First-principles data

GGA-PBEsol run on monoclinic NiAuSn6Bi2 (space group C2), -2.25% (010) biaxial strain finished: lattice constant a = 6.339 Å, lattice constant b = 12.01 Å, lattice constant c = 6.320 Å, density = 9.563 g/cm³, mean distance to the nearest neighbour = 2.721 Å, shortest distance from Ni to its first shell of neighbours = 2.643 Å
r²SCAN run on Al4P3As (space group Cm) (remark: doubtful) finished: electron effective mass = 0.32 electron masses
GFN1-xTB (tight binding) run on hexagonal WZrS4 (space group P-6m2) (remark: doubtful: it relaxed to a cell whose proportions differ from the given one's by over 8%) finished: volume = 19 Å³ per atom
GGA-PBEsol run on β-quartz silica, +4.5% (0001) biaxial strain finished: volume = 14 Å³ per atom; vs measured: unstrained SiO2 (P6222): volume 13.23 Å³/atom (diffraction)
vdW-DF-cx run on NiAs-type palladium antimonide finished: density of states within about 0.2 eV of the Fermi level = 0.461 states/eV per atom, mean Fermi velocity = 7.667 10⁵ m/s
MACE-MPA-0 (machine-learned potential) run on MoSSe, 2D sheet, in-plane uniaxial ε = +1.5%, ⊥ shortest lattice translation, other dimensions kept constant finished: energy relative to the unstrained cell = 2.775 meV/atom, uniaxial stress, positive in tension = 1.881 N/m
LDA run on tetragonal ordered In0.5Al0.5As (space group P4/mmm) finished: density of states within about 0.2 eV of the Fermi level = 0.503 states/eV per atom, mean Fermi velocity = 6.729 10⁵ m/s
PET-OMAD-S (machine-learned potential) run on CuPt-ordered GaAlAs2 (space group R3m), +3.6% uniaxial strain along [0001], other dimensions held finished: lowest optical phonon at the zone centre (negative if imaginary) = 64.79 cm⁻¹